First-principles data

formula	space group	case	method	remark	result	lab value
trigonal Sr₃Pd₆Bi₂Sb	P3̄m1	-	r2SCAN+D3(BJ)	-	electronic density of states near the Fermi level (within about 0.4 eV) 0.319 states/eV per atom	-
tetragonal AgIn₄	I4/m	-	PET-OMAD-S (machine-learned potential)	-	K0 50 GPa	-
pyrite-type IrO₂	-	-	vdW-DF3-opt1	-	electronic density of states near the Fermi level (within about 0.4 eV) 0.617 states/eV per atom	-
Zr2Pt3Si4	P21/c	neutral Si-on-Pt antisite (7-fold site), 36-atom cell, from the pure elements	SevenNet-l3i5 (machine-learned potential)	-	formation enthalpy 2.14 eV	-
orthorhombic Ag₃PS₄	Pmn2₁	Cr incorporated on the Ag sublattice (site 1 of 2), 1 out of 12	DD-PBE0	-	calculated widest gap in the density of states around EF 1.417 eV; calculated HOMO-LUMO gap 1.417 eV; net spin magnetisation per cell 5 Bohr magnetons; largest on-site spin moment 4.025 Bohr magnetons	undoped Ag3PS4 (Pmn21): band gap 2.43 eV (powder, diffuse reflectance)
beta-Po	-	neutral C interstitial defect, cell size N_atoms = 32	hybrid DFT (HSE06)	-	electronic density of states near the Fermi level (within about 0.4 eV) 0.496 states/eV per atom	-
triclinic Ni₄Al₂Si₅Ge	P1	-	DFT (LDA)	doubtful: it includes the strain energy of another functional's geometry	ΔE_mix vs. C2221 Ni₂AlGe₃ and C2221 Ni₂AlSi₃ 3.376 meV per atom	-
monoclinic ordered PtS₀.₇₅Se₁.₂₅	Pm	-	vdW-DF-cx	doubtful: it includes the strain energy of another functional's geometry	heat of formation -0.38 eV/atom	-